{"formula": "HgAsP", "sg": "C2", "case": "-3.6% uniaxial strain along [010]", "xc": "LDA", "near-Fermi-level density of states (DOS, window half-width ≈ 0.2 eV) [states/eV per atom]": 0.216}
{"formula": "IrSF", "sg": "P3m1", "xc": "SCAN+rVV10", "formation energy [eV per atom]": -1.0}
{"formula": "PtCuNi2Al4 intermetallic", "sg": "Amm2", "xc": "MACE-MPA-0 (machine-learned potential)", "remark": "doubtful: it relaxed to a cell whose proportions differ from the given one's by over 8%", "Voigt–Reuss–Hill shear modulus [GPa]": 48.03, "Hill Young's modulus E_H [GPa]": 131.1, "Poisson's ratio (Hill)": 0.365, "longitudinal sound velocity v_l (polycrystalline) [km/s]": 5.394, "transverse sound velocity v_t of the polycrystalline aggregate [km/s]": 2.489, "Debye temperature derived from elastic moduli [K]": 355.4}
{"formula": "Fe3Co intermetallic", "sg": "Immm", "case": "+4.5% biaxial strain in the (010) plane, other dimensions held", "xc": "PBEsol", "total magnetic moment per atom [Bohr magnetons per atom]": 2.4, "measured": "unstrained Fe0.75Co0.25 (alloy, Im-3m): saturation moment per atom = 2.45 μB (magnetization)"}
{"formula": "C14H24N2NiO15P4", "sg": "C2/c", "case": "at 4 GPa", "xc": "HSE06", "calculated band-gap energy [eV]": 3.9}
{"formula": "yttrium indium aluminum arsenide (YIn2AlAs4)", "sg": "I4/mmm", "xc": "PET-MAD-S 1.6 (machine-learned potential)", "remark": "without LO-TO splitting", "highest phonon wavenumber at q = 0 (without LO–TO splitting) [1/cm]": 300}
{"formula": "CoFePI", "case": "two-dimensional crystal, +3% biaxial strain in its plane", "xc": "r2SCAN", "remark": "doubtful", "work function [eV]": 3.2}
{"formula": "Y3Ni4As4", "sg": "Immm", "xc": "MN12-L", "near-Fermi-level density of states (DOS, window half-width ≈ 0.4 eV) [states/eV per atom]": 0.490}